Calculated properties

- rock-salt lead selenide (Fm-3m), +1.6% biaxial strain in the (001) plane: hybrid DFT (HSE06) calculated smallest valence-to-conduction band gap at the same k-point 0.967 eV; vs experimental value: unstrained PbSe (rocksalt, Fm-3m): smallest direct gap = 0.29 eV (300 K, direct)
- Ni8GeSi7 (Pm): DFT (PBEsol) ΔEf -0.6 eV/atom
- Fe2Co3Ag3 (P4mm): DFT (PBE) cell volume per atom 14 A^3/atom
- W2MoO9 (P-3m1): DFT (PBE) (remark: doubtful: it includes the strain energy of another functional's geometry) ΔEf -2.0 eV/atom
- anti-NiAs-type niobium nitride, +1.6% uniaxial strain along [0001]: PET-MAD-S 1.6 (machine-learned potential) lowest Γ-point phonon frequency excluding acoustic modes (imaginary reported as negative) 175.8 cm⁻¹
- PbHgSe2 (P-4m2): PET-OMAD-S (machine-learned potential) cell volume per atom 33 A^3/atom
- ScGaInAlO6 (Cm), -0.8% uniaxial strain along [010]: DFT (PBEsol) cell volume per atom 12 A^3/atom
- Na3VO4 (sodium orthovanadate) (I-42m): DFT (PBE) cell volume per atom 15 A^3/atom
- wurtzite InP (P63mc): GW (G0W0@LDA) calculated band-gap energy 1.0 eV; vs experimental value: InP (P63mc): band gap = 1.42 eV (nanostructure, 300 K, photoluminescence)
- NbFe6Ge6 (P6/mmm), no spin: revPBE energy difference E − E(FM start) 230.2 meV per Fe atom
- Co2PdSi6 (P-3m1): PET-OMat-S (machine-learned potential) G_Hill 46.06 GPa, isotropic Young's modulus in the Voigt–Reuss–Hill (VRH) scheme 124.6 GPa, C11 206.9 GPa, C12 109.1 GPa, C13 113.7 GPa, C33 179.7 GPa
- ScSbSeTe2, two-dimensional crystal: DFT-LDA mean 2D Young's modulus 65.95 N/m
- MgCl2 (magnesium chloride) (P42/mnm): SCAN conduction-band effective mass 0.39 m_e
- TaNb2P3 (C2/m): PET-OMat-S (machine-learned potential) ΔEf -0.6 eV/atom
- InAsO4 (indium arsenate) (P3121), on the lattice of InPO4: MS2 conduction-band effective mass 0.34 m_e
- TaNBr (P-3m1): DFT (PBE) electronic density of states near the Fermi level (within about 0.4 eV) 0.517 states/eV per atom
- AuGaSTe (Fmmm), on the lattice of InGaSTe: DFT (PBEsol) calculated band-gap energy 0.0 eV
- CsRbCl2 (P-3m1), +1% biaxial strain in the (0001) plane: DFT (PBEsol) perpendicular strain ε⊥ along the (0001) normal -0.693 %
- HgZn2S3 (P3m1), +1% biaxial strain in the (0001) plane, other dimensions held: PET-MAD-S 1.6 (machine-learned potential) energy difference ΔE with respect to the unstrained lattice 1.980 meV/atom, average in-plane stress (tensile positive) 1.423 GPa
- WReO6 (P4/mmm): DFT (PBE) cell volume per atom 14 A^3/atom
- TiTaC2 (P4/mmm): DFT (PBEsol) ΔEf -0.9 eV/atom
- Hf2Nb2MoC5 (R-3m), on the lattice of Ta2Nb2MoC5: DFT (PBE) electronic density of states near the Fermi level (within about 0.2 eV) 0.306 states/eV per atom
- TaWO4 (Cmmm): DFT (PBEsol) crystallographic density Dx 10.50 g/cm3, mean nearest-neighbor separation 1.989 Å, length of lattice vector a 6.999 Å, cell parameter along the b axis 7.044 Å, lattice constant c 2.750 Å, average distance from the W site to its 6 nearest neighbors 2.018 Å
- PbZrN2 (P4/nmm): DFT (r2SCAN) hole effective mass mh* harmonically averaged over directions 0.288 m_e